## CdAgLaAs2 [P3m1, No. 156]
r2SCAN results
remark: without LO-TO splitting
top zone-centre optical mode: 180 cm-1

## LuNaK2F6 [I4/m, No. 87]
PBEsol results
remark: without LO-TO splitting
top zone-centre optical mode: 493 cm-1

## Ga2Ti6C [P4/mmm, No. 123]
HSE06 results
remark: without LO-TO splitting
top zone-centre optical mode: 722 cm-1

## NbGaO4 [F-43m, No. 216]
HSE06 results
remark: without LO-TO splitting
top zone-centre optical mode: 1049 cm-1

## Ti6SiAs [Pm-3, No. 200]
PET-MAD-S 1.6 (machine-learned potential) results
remark: without LO-TO splitting
top zone-centre optical mode: 307 cm-1

## ZrIn3 [I4/mmm]
HSE06 results
remark: without LO-TO splitting
top zone-centre optical mode: 186 cm-1

## Ir2Nb [Cmcm, No. 63]
PBEsol results
remark: without LO-TO splitting
top zone-centre optical mode: 223 cm-1

## hexagonal VCsCl3 [P63/mmc, No. 194]
HSE06 results
remark: not the ground state; without LO-TO splitting
top zone-centre optical mode: 320 cm-1

## LiScSTe [R-3m, No. 166]
PBEsol results
remark: without LO-TO splitting
top zone-centre optical mode: 335 cm-1

## Be4NaAs3 [P4/mmm, No. 123]
PET-MAD-S 1.6 (machine-learned potential) results
remark: without LO-TO splitting
top zone-centre optical mode: 547 cm-1

## PtTa [P4/mmm, No. 123]
EAM (force field) results
remark: doubtful: it relaxed to a cell whose proportions differ from the given one's by over 8%; without LO-TO splitting
top zone-centre optical mode: 136 cm-1

## TaGaSe4 [P2/c, No. 13]
r2SCAN results
remark: without LO-TO splitting
top zone-centre optical mode: 276 cm-1

## Mg5BaP4 [P-3m1, No. 164], +0.75% strain applied along the [1-100] axis
r2SCAN results
remark: without LO-TO splitting
top zone-centre optical mode: 358 cm-1

## CdZn3Se4 [Pmm2]
r2SCAN results
remark: without LO-TO splitting
top zone-centre optical mode: 222 cm-1

## ZnHgTe2 [P-4m2, No. 115]
HSE06 results
remark: without LO-TO splitting
top zone-centre optical mode: 179 cm-1

## TaP [Pnma]
PBEsol results
remark: without LO-TO splitting
top zone-centre optical mode: 399 cm-1
observed: TaP (I41md): highest zone-centre phonon 411 cm⁻¹ (single crystal, Raman at room temperature)

## Sn2ZrS4Se2 [P3m1, No. 156], +3% axial strain along [11-20] at fixed cross-section
rVV10 results
remark: without LO-TO splitting
top zone-centre optical mode: 311 cm-1

## LuYLi6As4 [C2/m, No. 12]
HSE06 results
remark: without LO-TO splitting
top zone-centre optical mode: 468 cm-1

## NaRuO3 [R-3c]
CHGNet 0.3.0 (machine-learned potential) results
remark: without LO-TO splitting
top zone-centre optical mode: 632 cm-1

## SbTe [I4/mmm]
LDA results
remark: without LO-TO splitting
top zone-centre optical mode: 135 cm-1

## AlGa3SbAs3 [Pm, No. 6]
MACE-MPA-0 (machine-learned potential) results
remark: without LO-TO splitting
top zone-centre optical mode: 312 cm-1

## PdSr2Ba2 [P4/mmm, No. 123]
PBEsol results
remark: without LO-TO splitting
top zone-centre optical mode: 127 cm-1

## PtPd5 [P4/mmm, No. 123]
EAM (force field) results
remark: without LO-TO splitting
top zone-centre optical mode: 209 cm-1

## Ca2BaO3 [Immm, No. 71]
rigid-ion Morse (force field) results
remark: without LO-TO splitting
top zone-centre optical mode: 564 cm-1

## CdHgZn2Se4 [I-4]
HSE06 results
remark: without LO-TO splitting
top zone-centre optical mode: 211 cm-1

## Hg2GeTe4 [I-4, No. 82], under +2.25% shear between [001] and [100]
MACE-MPA-0+D3(BJ) (machine-learned potential) results
remark: without LO-TO splitting
top zone-centre optical mode: 199 cm-1

## SrCa2Cl6 [P-62m, No. 189]
HSE06 results
remark: without LO-TO splitting
top zone-centre optical mode: 241 cm-1

## ZrSc2N2 [R-3m, No. 166]
rVV10 results
remark: without LO-TO splitting
top zone-centre optical mode: 488 cm-1

## TlK2RbBr4 [P2/m, No. 10]
r2SCAN results
remark: without LO-TO splitting
top zone-centre optical mode: 130 cm-1

## chalcopyrite CuGaTe2 [I-42d], +1% uniaxial strain along [100]
PET-OMat-S (machine-learned potential) results
remark: without LO-TO splitting
top zone-centre optical mode: 194 cm-1

## TaSc2LiO6 [R3, No. 146]
r2SCAN results
remark: without LO-TO splitting
top zone-centre optical mode: 749 cm-1

## Mg2Rh3In [Cmmm], -2.25% uniaxial strain along [100], other dimensions held
PET-OMat-S (machine-learned potential) results
remark: without LO-TO splitting
top zone-centre optical mode: 309 cm-1